MgZrNi4 in F-43m, no. 216 by DFT (r2SCAN) => volume 13.1 Å³ per atom
Ti6GaSb in Pm-3, no. 200 by DFT (r2SCAN) => density 5.83 g/cm³, energy above competing phases 18 meV/atom, cohesive energy 4.56 eV/atom, states at Fermi level 0.97 per eV per atom
NaLaSiO4 in Pnma, no. 62 by hybrid DFT (HSE06) => calculated least direct gap 6.06 eV
MgVO3 in Cmcm, no. 63 by r2SCAN, with HSE06's ε∞ => highest vibration at Γ, with the longitudinal shift 1086 cm⁻¹, static birefringence 0.442
Ba8In8O19 in Cm by r2SCANh => calculated band gap 2.53 eV
RbHoTe4 in P4/nbm by r2SCAN+U => bulk modulus 29 GPa
K3Ag3As2 in R-3m, no. 166 by a model fitted to full electron-phonon transport (PBEsol, on bands fitted to HSE06's) => best power factor with electrons, as a mean over directions, by a model fitted to full matrix elements 8.3 μW/(cm K²)
Ba2Ag2HfSe5 in C2/m, no. 12 by DD-RSH-CAM with spin-orbit coupling => calculated band gap 1.07 eV
AgCu2AsTe4 in I-42m, no. 121 by Boltzmann equation in r2SCAN => share of the lattice thermal conductivity that is tunnelling between modes at 300 K by the Boltzmann equation in r2SCAN 3.85 %, mean width of the phonons, as a share of their frequency, in r2SCAN at 300 K 2.4 %
ordered Mg0.8Cd0.2Se in Cmc21, no. 36, temperature: 900, bands: hse06, carriers: electrons, doping: 19 by perturbation theory (r2SCAN) => electronic permittivity, as AMSET was given it 4.6
ordered Zr0.5Ti0.5C in R-3m, no. 166 by DFT (r2SCAN) => product of λ and the phonons' mean square energy in r2SCAN, with any correction for spin-orbit coupling 596 meV², logarithmic mean energy of the phonons that couple in r2SCAN, with any correction for spin-orbit coupling 43.0 meV
Rb2TiTeO6 in Fm-3m, no. 225 by r2SCAN+rVV10 => density 5.93 g/cm³, energy above competing phases 81 meV/atom, cohesive energy 4.68 eV/atom
Mg3MnS4 in P-43m, no. 215 by r2SCAN, for one domain at 0 K => size of the longitudinal piezoelectric coefficient d along c 0.0 pC/N
CuIn2Se4 in I-4, no. 82 by r2SCAN+rVV10, for the best-conducting or the mean polarisation => energy of the lowest plasmon for the best-conducting or the mean polarisation 1.24 eV
Ge by Boltzmann equation in r2SCAN => share of the lattice thermal conductivity that is tunnelling between modes at 300 K by the Boltzmann equation in r2SCAN 0.51 %, ratio of the best direction's lattice thermal conductivity to the worst's at 300 K by the Boltzmann equation in r2SCAN 1.00, lattice thermal conductivity in its worst direction at 300 K by the Boltzmann equation in r2SCAN 62.24 W/(m K), mean width of the phonons, as a share of their frequency, at 300 K by the Boltzmann equation in r2SCAN 0.42 %, mean lattice thermal conductivity in r2SCAN at 300 K 62.2 W/(m K); vs expt.: thermal conductivity = 60 W/(m K) (bulk)
B2 TiCo in Pm-3m, no. 221 by DFT (r2SCAN) => bulk modulus 160 GPa; vs expt.: bulk modulus = 154 GPa